Simulation summary

Crystal, Space group, System, Functional, Remark, Result, lab value
AlGa₅Se₆, -, "ultrathin sheet, biaxially strained in plane by +1.5%", GGA-PBE, -, strain energy Es 3.091 meV per atom; mean in-plane stress (σxx + σyy)/2 (negative in compression) 1.198 N/m, -
Cu2Sb-type Mn₂Sb, -, -, rVV10, -, magnetic moment per atom 0.00 μ_B/atom, saturation moment per atom = 0.627 μB (tetragonal)
Li₂InSn, Fm-3m, pressurized to 4 GPa, GGA-PBEsol, without LO-TO splitting, highest-frequency Γ mode without LO–TO splitting 329 cm⁻¹, -
TiIrO4, Cmmm, +2% uniaxial strain along [001], WC, -, D(E) averaged from about 0.2 eV below to about 0.2 eV above EF 0.375 states/eV per atom, -
Li2AuBi, F-43m, -, AM05, -, volume 19.1 Å3/atom, volume = 18.38 Å³/atom (diffraction)
L12 PdCu₃, Pm-3m, -, EAM (force field), without LO-TO splitting, highest-frequency Γ mode without LO–TO splitting 252 cm⁻¹, -
LiPt2, Fd-3m, -, PET-OMat-S (machine-learned potential), -, volume 17.1 Å3/atom, volume = 18.29 Å³/atom (diffraction)
ordered InP₀.₅Sb₀.₅, R3m, pressurized to 2 GPa, optB86b-vdW, doubtful, D(E) averaged from about 0.2 eV below to about 0.2 eV above EF 0.042 states/eV per atom, -
In₂GaAs₃, Imm2, -, LDA, -, volume 25.7 Å3/atom, -
WMoO2S2, P-6m2, -, GGA-PBE, -, D(E) averaged from about 0.2 eV below to about 0.2 eV above EF 0.113 states/eV per atom, -
Li₂TaO₂, C2/m, -, GGA-PBE, doubtful: it includes the strain energy of another functional's geometry, heat of formation -1.72 eV per atom, -
ordered Ta₀.₅Nb₀.₅P, Pc, -, PET-OMat-S+D3(BJ) (machine-learned potential), without LO-TO splitting, highest-frequency Γ mode without LO–TO splitting 418 cm⁻¹, -